Calculated properties

DFT-r2SCAN predicts that Al1 As3 Ga1 In2 Sb1 (Pm, no. 6) has a volume of 27 Å^3/atom.

PET-MAD-S 1.6 (machine-learned potential) predicts that C1 Ge3 Si2 (Imm2, no. 44) has a volume of 18 Å^3/atom.

DFT-PBEsol predicts that MgFeF4 (magnesium iron fluoride) (Cmmm, no. 65) has a volume of 11 Å^3/atom.

PET-MAD-S 1.6 (machine-learned potential) gives In2GaAl2Sb5 (R3m) a volume of 32 Å^3/atom.

DFT-r2SCAN gives Sc2CSe (R3m) a volume of 21 Å^3/atom.

DFT-PBE predicts that TlGaAlP3 (thallium gallium aluminum phosphide) (Imm2, no. 44) has a volume of 23 Å^3/atom.

MACE-MPA-0 (machine-learned potential) predicts that MnAu2Al (Fm-3m) has a volume of 16 Å^3/atom.

DFT-PBEsol predicts that ThFePb intermetallic (P-62m, no. 189) has a volume of 21 Å^3/atom.

DFT-PBE predicts that As1 Bi4 I1 Te4 (C2/m, no. 12) has a volume of 36 Å^3/atom.

DFT-PBE predicts that molybdenum(VI) oxide (P4/nmm, no. 129) has a volume of 15 Å^3/atom. Experiment gives MoO3 (Pnma) a volume of 12.69 Å³/atom (diffraction).

MACE-MPA-0 (machine-learned potential) predicts that Sc2InAlN4 (Pmm2) has a volume of 11 Å^3/atom.

PET-OMAD-S (machine-learned potential) predicts that Ag4 Ca1 Cd1 I2 N2 (I4/mmm, no. 139) has a volume of 19 Å^3/atom.

DFT-PBE gives NiFe intermetallic (P-6m2, no. 187) a volume of 11 Å^3/atom. In experiments on NiFe (P4/mmm), the volume is 11.49 Å³/atom (diffraction).

DFT-r2SCAN gives dicalcium stannide (P6_3/mmc, no. 194) a volume of 30 Å^3/atom.

DFT-PBE gives anatase hafnia a volume of 14 Å^3/atom. As measured, HfO2 (P21/c) has a volume of 11.53 Å³/atom (diffraction).

DFT-PBE predicts that SrZnAlSi2 (strontium zinc aluminum silicide) (P3m1, no. 156) has a volume of 23 Å^3/atom.

PET-OMat-S (machine-learned potential) predicts that Ga5 In1 P3 Sb3 (Pm, no. 6) has a volume of 26 Å^3/atom.

DFT-r2SCAN gives Ge1 N4 Si1 Zn2 (P2_1, no. 4) a volume of 11 Å^3/atom.

DFT-PBEsol gives rutile-type zirconium dioxide a volume of 13 Å^3/atom. Measurements on ZrO2 (P21/c) find a volume of 11.73 Å³/atom (298 K, diffraction).

EAM (force field) predicts that L11 PtAg has a volume of 15 Å^3/atom.

MACE-MPA-0 (machine-learned potential) gives PdNi2 intermetallic (P-3m1, no. 164) a volume of 13 Å^3/atom.

DFT-PBEsol gives Cs2AgBiI4Br2 (I4/mmm) a volume of 40 Å^3/atom.

MACE-MPA-0 (machine-learned potential) gives ScLuO3 (scandium lutetium oxide) (C2/m, no. 12) a volume of 12 Å^3/atom.

DFT-PBE gives Au4 P4 Pb1 Si1 (Amm2, no. 38) a volume of 21 Å^3/atom.